At the PBEsol level, beta-tellurium trioxide (-1.6% equibiaxial strain in (10-10)) shows a lowest zone-center optical phonon frequency (negative if imaginary) of 196.5 cm^-1, an average high-frequency dielectric constant of 5.240 and an isotropically averaged refractive index n(λ → ∞) of 2.289. At the rVV10 level, tetragonal Ba$_{4}$AuZn (P4/mmm) shows an average DOS within approximately ±0.2 eV of the Fermi level of 1.147 states/eV per atom. At the PBEsol level, B2 PdIn (+2.25% [111] uniaxial strain, lateral dimensions fixed) (remark: without LO-TO splitting) shows a highest optical phonon frequency at Γ of 142 cm^-1. At the SOGGA11 level, rhombohedral BaCrF$_{6}$ (R-3m) shows a V/N of 18.0 Å³/atom. As measured, it has a volume of 13.83 Å³/atom (diffraction).